Calculated properties

BPt2 (Pnnm) was studied in DFT (PBEsol) (remark: without LO-TO splitting), where its highest Γ-point phonon frequency equals 604 1/cm.

Within r2SCAN meta-GGA, NaBiW2O8 (I-4) (remark: without LO-TO splitting) is found to have a highest Γ-point phonon frequency of 917 1/cm. As measured, NaBiW2O8 (alloy, I41/a) has a highest zone-centre phonon of 910 cm⁻¹ (Raman).

AgCaNi2Zn2 (P-3m1) was studied in HSE06 hybrid DFT (remark: without LO-TO splitting), where its highest Γ-point phonon frequency equals 212 1/cm.

Cu2Ti3 (I4/mmm) (in the Zr3Cu2 lattice) was studied in PET-OMat-S (machine-learned potential) (remark: without LO-TO splitting), where its highest Γ-point phonon frequency equals 175 1/cm.